{"compound": "hexagonal La2O3", "system": "under uniaxial strain of +3% in the [11-20] direction", "experiment": "unstrained La2O3 (P-3m1): band gap 5.4 eV (single crystal, optical absorption edge)", "method": "DD-RSH-CAM", "calculated band gap [eV]": 6.36}
{"compound": "Mg2Si", "space_group": "Fm-3m", "system": "ε_biax = -1.5% in the (110) plane", "method": "mBEEF", "energy relative to the unstrained cell [meV/atom]": 4.602, "mean in-plane stress, positive in tension [GPa]": -2.424}
{"compound": "Pd4Ag3Au", "space_group": "R-3m", "method": "SevenNet-l3i5 (machine-learned potential)", "volume [Å³ per atom]": 16.6}
{"compound": "TaPd3", "space_group": "R-3m", "method": "GGA-PBEsol", "density of states within about 0.4 eV of the Fermi level [states/eV per atom]": 1.294, "highest zone-centre vibration of the computed cell [cm⁻¹]": 206.5}
{"compound": "Pt3RhCu2Al6", "space_group": "I4mm", "system": "ε_biax = +2% in the (001) plane", "method": "PET-OMat-S (machine-learned potential)", "energy relative to the unstrained cell [meV/atom]": 4.892, "mean in-plane stress, positive in tension [GPa]": 2.715}
{"compound": "SrCaSb4", "space_group": "P-1", "system": "ε_biax = -0.5% in the (001) plane", "method": "PET-OMat-S (machine-learned potential)", "remark": "without LO-TO splitting", "top optical phonon [cm⁻¹]": 160}
{"compound": "CaBePH", "space_group": "P3m1", "method": "GGA-PBEsol", "hole mass (harmonic mean over directions) [m_e]": 0.356, "shear modulus (Hill average) [GPa]": 62.43, "Young's modulus (Hill average) [GPa]": 146.4, "elastic constant C11 [GPa]": 193.2, "elastic constant C12 [GPa]": 45.02}
{"compound": "RbLaAu2Br6", "space_group": "R3", "method": "GGA-PBEsol", "volume [Å³ per atom]": 31.3}